Calculated properties

When AuNbZn (P-6m2, #187) is calculated with r2SCAN, the cell volume per atom is 16.3 A^3/atom.

When H6HfNa2O6 (R-3, #148) is calculated with r2SCAN+rVV10, the cell volume per atom is 9.4 A^3/atom. Measurements on H6HfNa2O6 (R-3) find a volume of 9.84 Å³/atom (diffraction).

We ran PBE on BMgNi (Pnma, #62) and found that its cell volume per atom is 11.2 A^3/atom.

When Bi3LuO4Se2 (Cm, #8) is calculated with r2SCAN+rVV10, the cell volume per atom is 17.8 A^3/atom.

We ran r2SCAN on Mn2BeAs2 (P42/nmc) and found that its cell volume per atom is 17.9 A^3/atom.

When La3SbSe3 (C2, #5) is calculated with HSEsol, the cell volume per atom is 27.2 A^3/atom.

When lithium cobalt silicate (Pmn2_1, #31) is calculated with r2SCAN+U, the cell volume per atom is 10.1 A^3/atom.

When Fe(OH)F (P-3m1) is calculated with r2SCAN+rVV10, the cell volume per atom is 10.4 A^3/atom.

When CuP4Sc2Ti2 (P-6m2, #187) is calculated with r2SCAN, the cell volume per atom is 16.2 A^3/atom.

We ran r2SCAN on GdOF (R-3m) and found that its cell volume per atom is 13.8 A^3/atom.

When CuHfKTe3 (P2_1/m, #11) is calculated with r2SCAN, the cell volume per atom is 30.3 A^3/atom.

When Fe3(H2PO4)(PO4)(OH)5·H2O (Cm, #8) is calculated with r2SCAN+rVV10, the cell volume per atom is 9.1 A^3/atom.

When Bi2Lu4O9 (C2/m, #12) is calculated with r2SCAN, the cell volume per atom is 13.9 A^3/atom.

We ran r2SCAN on iridium monoboride (P6_3/mmc, #194) and found that its cell volume per atom is 10.4 A^3/atom.

When Li3Ni2O2F3 (I4/mmm) is calculated with B3LYP, the cell volume per atom is 8.9 A^3/atom.

When AgAlMg2S4 (Pmn2_1, #31) is calculated with r2SCAN, the cell volume per atom is 22.0 A^3/atom.

When magnesium thioaluminate (P-3m1, #164) is calculated with r2SCAN, the cell volume per atom is 21.1 A^3/atom. Measurements on MgAl2S4 (Pnma) find a volume of 19.10 Å³/atom (diffraction).

We ran r2SCAN+rVV10 on CoNaS2 (Pna2_1, #33) and found that its cell volume per atom is 19.9 A^3/atom.

When CaCs2H4 (I4/mmm, #139) is calculated with r2SCAN, the cell volume per atom is 23.5 A^3/atom.

When Lu3NSn (Pm-3m, #221) is calculated with r2SCAN, the cell volume per atom is 20.0 A^3/atom.

We ran r2SCAN+rVV10 on TlWF6 (R-3) and found that its cell volume per atom is 15.2 A^3/atom.

When Au5Hf4Ta (P4/n, #85) is calculated with PBE, the cell volume per atom is 19.2 A^3/atom.

When Sc2BeC2 (I4/mmm) is calculated with PBE, the cell volume per atom is 12.7 A^3/atom.

We ran r2SCAN+D4 on Sb2SeTe2 (R3m, #160) and found that its cell volume per atom is 31.0 A^3/atom. Experimentally, Sb2SeTe2 (R-3m) has a volume of 30.32 Å³/atom (302 K, diffraction).

When PbTaO4 (P2/c) is calculated with r2SCAN+rVV10, the cell volume per atom is 13.3 A^3/atom.

When Cl5OReTl (C2, #5) is calculated with r2SCAN+rVV10, the cell volume per atom is 24.0 A^3/atom.

When B2IrLuOs (C2/c, #15) is calculated with r2SCAN, the cell volume per atom is 14.3 A^3/atom.

We ran r2SCAN on Rb2In3 (I4/mmm) and found that its cell volume per atom is 38.1 A^3/atom.

We ran r2SCAN+U on FeNiO4Rb2 (Pc, #7) and found that its cell volume per atom is 16.7 A^3/atom.

When LiBO2 (Pca21) is calculated with HSE06, the cell volume per atom is 7.1 A^3/atom. In experiments on LiBO2 (P21/c), the volume is 9.26 Å³/atom (diffraction).

When TlBiF6 (R-3m) is calculated with r2SCAN, the cell volume per atom is 17.3 A^3/atom.

We ran r2SCAN+rVV10 on Cu2NaSb2 (P4/nmm, #129) and found that its cell volume per atom is 21.1 A^3/atom.